Calculations on pyrite-type PtO2 with DFT-PBEsol yield a volume of 9.9 Å³ per atom.

Calculations on In2O3 (C2/m) (at 15 GPa) with DFT-HSE06 yield a calculated smallest direct gap of 2.686 eV. In experiments on In2O3 (cubic, Ia-3) at ambient pressure, the band gap is 2.8 eV (direct).

Calculations on TaMo3Se6Te2 (Cm) (-2% uniaxial strain along [100]) with rev-vdW-DF2 yield a density of states within about 0.4 eV of the Fermi level of 0.357 states/eV per atom.

With DFT-HSE06, we obtain for Mg2HgCdSe4 (P3) a density of 5.063 g/cm³, a mean distance to the nearest neighbour of 2.604 Å, a lattice constant a of 7.435 Å and a lattice constant c of 13.93 Å.

Calculations on SrRa4Te5 (R-3m, no. 166) with PET-MAD-S 1.6 (machine-learned potential) yield a bulk modulus of 26 GPa.

With DFT-PBEsol, we obtain for HfSeCl2 (R3m, no. 160) a mean electron effective mass of 0.61 electron masses.

With DFT-HSE06, we obtain for CoGeO3 (Cmcm, no. 63) (remark: not the ground state) a largest spin moment on one atom of 2.722 μB. In the lab, CoGeO3 (C2/c) shows an ordered moment of 4.39 μB (single crystal, for Co, 3 K, single-crystal neutron diffraction).

Calculations on ZnSn3Cu2O6 (P4mm, no. 99) (on the lattice of Cd2Sn3ZnO6) with DFT (LDA) yield a density of states within about 0.4 eV of the Fermi level of 0.370 states/eV per atom.

With DFT-r2SCAN, we obtain for ordered CuAl0.5Ga0.5O2 (R-3m, no. 166) (remark: doubtful: two programs disagree under PBEsol) a hole mass (harmonic mean over directions) of 2.055 m_e.

With DFT-r2SCAN, we obtain for Hg3CdBe3S7 (R3m, no. 160) (+1% uniaxial strain along [0001], other dimensions held) a mean distance to the nearest neighbour of 2.275 Å, a shortest distance from Hg to its first shell of neighbours of 2.470 Å and a longest distance from Hg to its first shell of neighbours of 2.555 Å.

Calculations on Ti2HfYN4 (P2/m, no. 10) with optPBE-vdW (remark: doubtful: it includes the strain energy of another functional's geometry) yield a formation energy of -1.81 eV per atom.

Calculations on Nb7Ge (Pm-3, no. 200) with DFT-r2SCAN yield a volume of 17.7 Å³ per atom.

With DFT-PBEsol, we obtain for In5AlP6 (C2/m) a mean distance from the Al site to its 6 nearest neighbours of 2.570 Å.

Calculations on GaLiRh4Ge2 (P4/mmm, no. 123) (on the lattice of Co4LiGaGe2) with vdW-DF3-opt2 yield a density of states within about 0.2 eV of the Fermi level of 0.333 states/eV per atom.

With DFT-PBEsol, we obtain for NbBaS3 (Pm-3m, no. 221) (+0.5% biaxial strain in the (001) plane) a density of states within about 0.2 eV of the Fermi level of 0.281 states/eV per atom, an energy relative to the unstrained cell of 0.555 meV/atom and a mean in-plane stress, positive in tension of 0.879 GPa.

Calculations on MoV3N2 (P3m1, no. 156) with DFT-HSE06 yield a formation energy of -0.76 eV per atom.

With EAM (force field), we obtain for Au7Mo (P-6m2, no. 187) a volume of 17.1 Å³ per atom.

Calculations on MoTiNbS6 (P3m1, no. 156) (-1% biaxial strain in the (0001) plane) with HSE06+D3(BJ) yield a calculated band gap of 0.00 eV.

Calculations on Ni2PtCo6 (P-3m1, no. 164) with AM05 (remark: doubtful: it includes the strain energy of another functional's geometry) yield a formation energy of 0.05 eV per atom.

Calculations on Ni3Pd2Fe3Mn2 (P4/mmm, no. 123) with DFT-PBEsol yield a density of states within about 0.2 eV of the Fermi level of 0.811 states/eV per atom, a spin polarisation near the Fermi level of -45.84 % and a largest spin moment on one atom of 3.398 μB.

With DFT-r2SCAN, we obtain for NaSeO4 (P-1, no. 2) a mean electron effective mass of 1.04 electron masses.

With PET-OMAD-S (machine-learned potential), we obtain for HgMg2S2Te (P3m1) a lowest optical phonon at the zone centre (negative if imaginary) of 14.34 cm⁻¹.

Calculations on Sr3Sb2O8 (R-3m, no. 166) with DFT-PBEsol yield a volume of 15.7 Å³ per atom.

With DFT-r2SCAN, we obtain for MoAu5 (Cmmm) (on the lattice of MoRh5) a mean distance to the nearest neighbour of 2.682 Å and a mean distance from the Au site to its 12 nearest neighbours of 2.705 Å.

Calculations on InAg2AsTe4 (I-4, no. 82) with DFT-r2SCAN yield a mean electron effective mass of 0.30 electron masses.

Calculations on Mg3TeSe2 (Immm) (+1% biaxial strain in the (010) plane) with GLLB-SC yield a calculated band gap of 2.39 eV.

With LAK, we obtain for YLaSiN2O2 (P3m1, no. 156) a hole mass (harmonic mean over directions) of 1.815 m_e.

With PET-OMat-S (machine-learned potential), we obtain for FeIr3 (Pm-3m) (+1.5% uniaxial strain along [110]) an energy relative to the unstrained cell of 3.667 meV/atom and a uniaxial stress, positive in tension of 5.493 GPa.

With TM, we obtain for Nb6ZrC2N5 (Imm2, no. 44) a volume of 11.0 Å³ per atom.

With DFT-r2SCAN, we obtain for ordered PbS0.5Te0.5 (R-3m, no. 166) (R3m order with 50% unlike pairs) an energy relative to the R-3m order with 25% unlike pairs of -0.908 meV/atom.

With revM11, we obtain for Bi2TeO6 (Cmce, no. 64) an onset of strong absorption (10 per μm) of 8.621 eV, a reflectance at 589 nm of 10.45 %, a refractive index at 589 nm of 1.956, an extinction coefficient at 589 nm of 0.000, a refractive index at 193 nm of 2.163 and an extinction coefficient at 193 nm of 0.000.

Calculations on AlHg2LiSe4 (I-4, no. 82) with DFT-r2SCAN yield an elastic constant C33 of 57.05 GPa, an elastic constant C44 of 21.81 GPa, a Poisson's ratio (Hill average) of 0.333, a longitudinal speed of sound in a polycrystal of 3.336 km/s, a transverse speed of sound in a polycrystal of 1.670 km/s and an elastic Debye temperature of 187.9 K.